First-principles data

DD-r2SCANH run on ordered SrS0.2Se0.8 [I4/mmm], at 4 GPa finished: calculated smallest direct gap = 3.731 eV
HSE06 hybrid DFT run on O3-NaCoO2 [R-3m], +2% biaxial strain in the (0001) plane finished: calculated smallest direct gap = 4.168 eV
HSE03 run on Ga2AlN3 [P-3m1] finished: calculated smallest direct gap = 3.794 eV; vs experiment: Ga2AlN3 (alloy, P63mc): band gap = 4.09 eV (film, photoluminescence peak)
DFT-LDA run on SrCdAsI [R-3m], +1% biaxial strain in the (0001) plane finished: calculated smallest direct gap = 0.451 eV
WC run on RbLi2YCl6 [R-3], +1.8% shear strain between [0001] and [1-100] finished: calculated smallest direct gap = 5.310 eV
DFT (PBEsol) run on PbGe2Te3 [Cm], -2% biaxial strain in the (001) plane finished: calculated smallest direct gap = 0.574 eV
AK13 run on Sc2B2O4SeS [Cm] finished: calculated smallest direct gap = 2.650 eV
HSE06 hybrid DFT run on NaAcTe2 [P6_3/mmc] finished: calculated smallest direct gap = 2.564 eV
r2SCAN meta-GGA run on ScBi2SbS6 [P1], -1.2% uniaxial strain along [001] finished: calculated smallest direct gap = 2.066 eV
DFT (PBEsol) run on LiYC [F-43m] finished: calculated smallest direct gap = 0.732 eV
rev-vdW-DF2 run on 3R-MoS2 [R3m], -2.4% biaxial strain in the (0001) plane, other dimensions held finished: calculated smallest direct gap = 2.005 eV
HSE06 hybrid DFT run on Ga5As3Sb2 [R3m] finished: calculated smallest direct gap = 0.222 eV; vs experiment: GaAs0.6Sb0.4 (alloy, F-43m): band gap = 0.95 eV (298 K, E0 transition; flash-evaporated films and bulk samples, optical measurement)
evGW@r2SCAN run on MgCdO2 [R3m] finished: calculated smallest direct gap = 2.743 eV
PBE0-1/3 run on Al4HfTiO10 [Amm2] finished: calculated smallest direct gap = 6.841 eV
r2SCAN meta-GGA run on Ga3B2P5 [Imm2], on the lattice of Ga3B2As5 finished: calculated smallest direct gap = 1.330 eV
LDA+U run on BeAuVO4 [I-4], on the lattice of BeAgVO4 finished: calculated smallest direct gap = 1.179 eV